## YAu2Si2 (I4/mmm), constrained to the YFe2Si2 lattice
PBEsol results
DOS within ~0.2 eV of E_F: 0.212 states/eV per atom

## LiRuSb2O6 (R3), constrained to the LiRuBi2O6 lattice
PBEsol results
lowest zone-center optical phonon frequency (negative if imaginary): 106.9 cm^-1

## B2NP (I-42d)
SevenNet-l3i5 (machine-learned potential) results
elastic stiffness c44: 166.1 GPa
Poisson's ratio ν_H in the Hill approximation: 0.233
Vickers hardness H_V from an empirical formula: 21.34 GPa
longitudinal wave speed c_L in a polycrystal: 11.19 km s⁻¹
S-wave velocity of the polycrystalline material: 6.606 km s⁻¹
θ_D from elastic constants: 1066 K

## barium sulphite (BaSO3) (P2_1/m)
rev-vdW-DF2 results
theoretical band gap: 4.37 eV

## CsGaNH (P3m1)
PBEsol results
electron effective mass m*: 0.45 m₀

## La3Bi6SbAs2 (C2/m)
LDA results
DOS within ~0.4 eV of E_F: 0.555 states/eV per atom

## lanthanum(III) oxide (La2O3) (R-3c)
PET-OMAD-S (machine-learned potential) results
G_H: 25.02 GPa
VRH-averaged elastic modulus E: 66.98 GPa
energy difference ΔE with respect to the P-3m1 phase: 4.94 meV atom⁻¹
Poisson's ratio ν_H in the Hill approximation: 0.339
longitudinal wave speed c_L in a polycrystal: 4.127 km s⁻¹
S-wave velocity of the polycrystalline material: 2.039 km s⁻¹

## HfSnO4 (P-421m)
r2SCAN0 results
theoretical band gap: 5.61 eV

## CaNiGeSi2 (I4mm)
PET-OMat-S (machine-learned potential) results
elastic stiffness c44: 47.57 GPa
Poisson's ratio ν_H in the Hill approximation: 0.303
longitudinal wave speed c_L in a polycrystal: 5.624 km s⁻¹
S-wave velocity of the polycrystalline material: 2.988 km s⁻¹
θ_D from elastic constants: 386.9 K

## AgRbBi2S4 (C2)
TASK results
theoretical band gap: 2.14 eV

## silver(II) hexafluoroantimonate (AgSb2F12) (P-1)
r2SCAN+D3(BJ) results
volume per atom: 14.1 Å^3/atom
lab value: volume 14.65 Å³/atom (diffraction)

## Mo3S5Te (Cm)
BEEF-vdW results
E_f: -0.79 eV atom⁻¹